* In6N2AsPSb2 [Cm, no. 8]: r2SCAN heat of formation 0.04 eV/atom
* GaV2 [I4/mmm, no. 139]: PET-OMAD-S (machine-learned potential) heat of formation -0.20 eV/atom
* AlZnPd3Ca [P2/m, no. 10]: r2SCAN+rVV10 mean atomic volume 17.3 Å^3/atom
* Al2Be2Si2P5N [P1, no. 1]: r2SCAN lowest optical phonon frequency at Γ (imaginary shown as negative) 131.4 cm^-1, one-third of the trace of the high-frequency dielectric tensor 8.544, mean long-wavelength refractive index 2.923
* tetragonal potassium azide, [100] axis strained uniaxially by -2%: LDA mean atomic volume 14.6 Å^3/atom [observed: unstrained KN3 (I4/mcm): volume = 16.62 Å³/atom (diffraction)]
* rock-salt lead telluride [Fm-3m, no. 225], [111] axis strained uniaxially by +3.6%: SevenNet-0 (machine-learned potential) strain-induced change in total energy 4.838 meV per atom, tension-positive uniaxial stress 1.250 GPa
* BaPdAu2 [R-3m]: PET-MAD-S 1.6 (machine-learned potential) bulk modulus 59 GPa
* ordered Mo0.25W0.75O3 [Pm, no. 6]: r2SCAN lowest optical phonon frequency at Γ (imaginary shown as negative) -75.70 cm^-1
* Ca3BrCl5 [Amm2, no. 38]: HSE06 (remark: doubtful: it includes the strain energy of another functional's geometry) heat of formation -2.42 eV/atom
* bismuth bromide [C2/m, no. 12], (001)-plane biaxial strain: +1%: r2SCAN+SOC calculated electronic band gap 2.15 eV
* ZrTi5 [P-62m, no. 189]: r2SCAN mean atomic volume 18.3 Å^3/atom
* Y2CuZnSb2O2 [P-4m2]: PBEsol+U mean atomic volume 18.4 Å^3/atom
* Sr2CaIn2As4 [C2/m]: PBEsol (remark: doubtful: the cell and its end members may not have kept one structure) mixing energy relative to Sr3In2As4 and Ca3In2As4 in the C2/m structure -6.941 meV per atom
* SnCd3Se4 [I-42m, no. 121], [100] axis strained uniaxially by -2%: r2SCAN (remark: without LO-TO splitting) highest-frequency Γ mode without LO–TO splitting 174 cm^-1
* lanthanum disulfide [C2/m, no. 12]: PET-OMAD-S (machine-learned potential) mean atomic volume 25.2 Å^3/atom [observed: LaS2 (Pnma): volume = 22.93 Å³/atom (diffraction)]
* rhombohedral potassium niobate, [11-20] axis strained uniaxially by +4.5%: AM05 calculated min. direct gap 3.257 eV
* VLiMgO4 [Cmcm, no. 63], at p = 10 GPa: PBEsol (remark: without LO-TO splitting) highest-frequency Γ mode without LO–TO splitting 940 cm^-1
* InLiSSe [I2_12_12_1, no. 24]: HSE06 m_e* 0.27 mₑ
* ordered Mg0.5Hg0.5Te [P3m1, no. 156]: HSE06 mean atomic volume 34.6 Å^3/atom
* AgAu2TeSe3I [Cm], +1.5% uniaxial strain along [001]: r2SCAN+SOC mean atomic volume 29.3 Å^3/atom
* Ir7Ti [Fm-3m, no. 225], biaxially strained by +2% in the (001) plane, cell otherwise fixed: r2SCAN nearest-neighbor distance averaged over all atoms 2.747 angstrom, shortest Ir–X distance (X in the first shell) 2.747 angstrom, distance from Ir to its farthest first-shell neighbor 2.774 angstrom
* ordered InP0.5As0.5 [P3m1, no. 156]: HSE06 calculated min. direct gap 0.825 eV
* Sn3CuBa [I4mm, no. 107], (100)-plane biaxial strain: -0.5%: r2SCAN+SOC density of states within about 0.2 eV of the Fermi energy 0.243 states/eV per atom
* Pt2TaS3Te2Se [Cm, no. 8]: r2SCAN+D3(BJ)+SOC (remark: doubtful: it includes the strain energy of another functional's geometry) mixing energy relative to TaPt2S3Se3 and TaPt2S3Te3 in the Cm structure -13.39 meV per atom
* PdTa [P4/mmm, no. 123]: PBEsol density of states within about 0.2 eV of the Fermi energy 0.741 states/eV per atom, average electron speed at the Fermi level 5.191 10⁵ m/s, G_VRH 86.12 GPa, modulus of elasticity (Hill average) 229.8 GPa, single-crystal elastic constant C11 416.9 GPa, single-crystal elastic constant C12 107.9 GPa
* AgAu2Cu2 [C2/c, no. 15], (001)-plane biaxial strain: -0.75%: r2SCAN distance from Ag to its farthest first-shell neighbor 2.858 angstrom, strain along the (001) plane normal 0.840 %
* NiV [P2_1/m, no. 11], [010] axis strained uniaxially by -1.6%: HSE06 calculated electronic band gap 0.00 eV
* AlCu3 [Immm, no. 71], fixed Au3Al cell: LDA calculated electronic band gap 0.00 eV
* SrZnSn [P63/mmc]: PET-OMat-S (machine-learned potential) G_VRH 25.83 GPa, modulus of elasticity (Hill average) 62.05 GPa, Poisson's ratio ν_H in the Hill approximation 0.201, polycrystalline longitudinal sound velocity 3.616 km s⁻¹, aggregate shear-wave velocity V_S 2.211 km s⁻¹, elastic-constant Debye temperature T_D 238.0 K
* ordered Mg0.75Hg0.25S [P-43m, no. 215], under uniaxial strain of -2.25% in the [001] direction, other dimensions fixed: r2SCAN strain-induced change in total energy 2.876 meV per atom, tension-positive uniaxial stress -1.701 GPa
* Al3RuNb2 [R-3m, no. 166]: HSE06 lowest optical phonon frequency at Γ (imaginary shown as negative) 80.87 cm^-1
* SnHfSe2Te2 [P-3m1, no. 164], [0001] axis strained uniaxially by -1.2%: r2SCAN+D3(BJ) mean atomic volume 28.1 Å^3/atom